DFT results

At the rVV10 level, C28H14O6 (space group P21/c) shows a mean atomic volume of 10 Å^3/atom. Experiment gives C28H14O6 (P21/c) a volume of 10.24 Å³/atom (diffraction).
According to r2SCAN, Sc2IrAgAl4 (space group Amm2) has a mean atomic volume of 18 Å^3/atom.
At the PBEsol level, In$_{4}$AlAs$_{5}$ (space group Cm) shows a mean atomic volume of 27 Å^3/atom.
According to PET-OMat-S (machine-learned potential), LaYO$_{3}$ (space group R$\bar{3}$) (at 6 GPa) has a mean atomic volume of 15 Å^3/atom.